Computed values

formula & symmetry & case & measured & theory & remark & result \\
\hline
Ga4C & P-43m, no. 215 & - & - & MS2 & - & formation energy 0.53 eV per atom \\
K5AgS3 & P-62m, no. 189 & under biaxial strain of +1.5% in the (0001) plane & - & DFT-PBE & - & calculated Eg 1.11 eV \\
ZrCrCu6 & Pmm2, no. 25 & - & - & DFT-PBE & doubtful & formation energy 0.06 eV per atom \\
HfZr2NbN4 & Cmmm, no. 65 & - & - & DFT-PBE & - & DOS near EF (about ±0.2 eV) 0.367 states/eV per atom \\
GeAsSe & - & sheet & - & PBE+D3(BJ) & - & calculated direct band gap 1.913 eV \\
dhcp palladium & - & P63/mmc symmetry prior to optimization & Pd (Fm-3m): volume 14.75 Å³/atom (diffraction) & PW91 & - & V/N 15.3 Å³ per atom \\
Sr2AlNbO6 (strontium aluminum niobate) & P4/mmm, no. 123 & uniaxial [100] strain of +1.5% & - & DFT-r2SCAN & doubtful & electron effective mass 0.44 m0 \\
Ga2AlP3 & P3m1, no. 156 & under biaxial strain of -1.2% in the (0001) plane & - & PBE0@PBE & - & calculated Eg 2.76 eV \\
SrCaPCl & P4/mmm & - & - & WC & without LO-TO splitting & maximum zone-center phonon frequency (no LO-TO splitting) 253 cm⁻¹ \\
ordered WS1.25Te0.75 & Pm, no. 6 & - & - & SevenNet-0+D3(BJ) (machine-learned potential) & - & frequency of the lowest Γ-point optical mode (negative values denote imaginary frequencies) 12.59 cm⁻¹ \\
Li2AlPTe & P4/mmm, no. 123 & constrained to the Li2GaPTe lattice & - & DFT-r2SCAN & - & DOS near EF (about ±0.2 eV) 0.175 states/eV per atom \\
GeSi2 & Imma, no. 74 & external pressure of 1.5 GPa & - & DFT (LDA) & - & hole effective mass (harmonic mean over directions) 0.184 m0 \\
BaCuF4 & Cmc2_1, no. 36 & - & volume 14.46 Å³/atom (diffraction) & MACE-MPA-0+D3(BJ) (machine-learned potential) & - & V/N 14.9 Å³ per atom \\
VN & P63/mmc & +0.5% biaxial strain in the (0001) plane & - & DFT-PBE & - & DOS near EF (about ±0.2 eV) 0.402 states/eV per atom; energy difference ΔE with respect to the unstrained lattice 0.862 meV per atom; average in-plane stress (σxx + σyy)/2 (tensile > 0) 3.396 GPa \\
NbSSe & - & sheet & - & DFT-PBE & - & frequency of the lowest Γ-point optical mode (negative values denote imaginary frequencies) 151.8 cm⁻¹ \\
Pb2TiZrO6 & P4/mcc, no. 124 & - & - & DFT-PBEsol & doubtful & electron effective mass 0.83 m0 \\
RuCoNi2Al4 & R-3m, no. 166 & under biaxial strain of +1.6% in the (0001) plane & - & revPBE & - & magnetization M 0.16 Bohr magnetons per atom \\
VMoGe4 & P2_1/m, no. 11 & uniaxial [100] strain of -2% & - & DFT-PBEsol & - & maximum first-shell V–neighbour separation r_max 2.871 Å; mean ε_trans 0.560 % \\
Ge3C & P3m1, no. 156 & uniaxial [11-20] strain of -2.4% & - & GFN1-xTB (tight binding) & - & DOS near EF (about ±0.2 eV) 0.110 states/eV per atom; energy difference ΔE with respect to the unstrained lattice 2.926 meV per atom; σ (uniaxial, tension positive) -1.633 GPa \\
FeNiSbCl & P3m1, no. 156 & - & - & DFT-PBEsol & - & magnetization M 0.58 Bohr magnetons per atom \\
Fe2Si5 & P4/mmm, no. 123 & - & - & DFT-PBE & - & DOS near EF (about ±0.4 eV) 0.394 states/eV per atom \\
In2AlGaN4 & Pm, no. 6 & - & - & HSE06@PBE & - & calculated direct band gap 1.682 eV \\
BaSrZr2O6 & P4/mmm & - & - & DFT-r2SCAN & - & V/N 14.6 Å³ per atom \\
ordered Ga0.5Al0.5N & P3m1, no. 156 & - & - & DFT-PBEsol & - & arithmetic mean of the Voigt and Reuss shear moduli 113.0 GPa; E_Hill 284.3 GPa; elastic stiffness coefficient c11 363.2 GPa; elastic stiffness coefficient c12 132.7 GPa; elastic stiffness coefficient c13 97.64 GPa \\